DFT results

## rock salt InN [Fm-3m]
PET-OMAD-S (machine-learned potential) results
K0: 172 GPa
measured: bulk modulus = 163 GPa (rock-salt, high-pressure phase, zero-pressure value, energy-dispersive XRD)

## zinc blende ZnSe, (001)-plane biaxial strain: +0.8%
PBE results
remark: doubtful
mean in-plane stress (negative in compression): 0.576 GPa

## SrSe [Fm-3m], in the BaSe lattice
rSCAN results
theoretical minimum direct band gap: 2.802 eV
measured: unstrained SrSe (NaCl structure, Fm-3m): smallest direct gap = 4.47 eV (2 K, at X)

## zinc-blende GaAs [F-43m]
PBEsol results
K0: 70 GPa
measured: bulk modulus = 74.8 GPa

## L10 CuAu [P4/mmm]
PBEsol+D3(BJ) results
density of states N(E) averaged over approximately EF ± 0.2 eV: 0.305 states/eV per atom
average vF: 10.80 10⁵ m/s

## fluorite-type HgF2, -0.8% axial strain in the [111] direction
PBEsol results
theoretical minimum direct band gap: 0.918 eV

## hcp Cd
LDA results
ρλ perpendicular to the c-axis: 12.38 10⁻¹⁶ Ω m²
ρ0λ along c: 11.61 10⁻¹⁶ Ω m²

## Mo2CAl [P-6m2]
PBEsol results
bulk resistivity at room temperature: 25.5 μΩ·cm

## TaTiMo [P3m1], on the lattice of TaWMo
r2SCAN results
ρ0λ along c: 6.774 10⁻¹⁶ Ω m²

## InGaPSb [P4mm]
r²SCAN+D3(BJ) results
density of states N(E) averaged over approximately EF ± 0.2 eV: 0.326 states/eV per atom
average vF: 8.824 10⁵ m/s

## KTaO3 [Pm-3m]
PET-OMAD-S (machine-learned potential) results
θD from elastic constants: 584.6 K
measured: Debye temperature = 594 K (cubic perovskite, from elastic constants, low-temperature limit)

## wurtzite BeTe
revPBE+D3(BJ) results
theoretical minimum direct band gap: 2.904 eV
measured: BeTe (F-43m): smallest direct gap = 4.1 eV (298 K)

## antifluorite Na2S, (001)-plane biaxial strain: -1%
PBEsol results
density: 1.917 g/cm³
average nearest-neighbor distance: 2.800 Å
minimum distance from S to its nearest neighbors: 2.800 Å
longest S–neighbour distance in the first coordination sphere: 2.800 Å
lattice strain Δd/d0 of the (001) planes: 0.614 %
measured: unstrained Na2S (cubic, Fm-3m): density = 1.856 g/cm³ (287 K)

## rock-salt HfC [Fm-3m], -1% biaxial strain in the (110) plane
PBEsol results
electron-phonon coupling parameter: 0.174
electronic mean free path ℓ at 300 K: 25.09 nm

## Al3GaN2As2 [P-4m2]
PBEsol results
remark: without LO-TO splitting
highest Γ-point phonon frequency: 540 cm⁻¹

## AgTi2 [I4/mmm], (001)-plane biaxial strain: +1.5%
EAM (force field) results
E(ε) − E(0): 1.907 meV atom⁻¹
mean in-plane stress (negative in compression): 1.013 GPa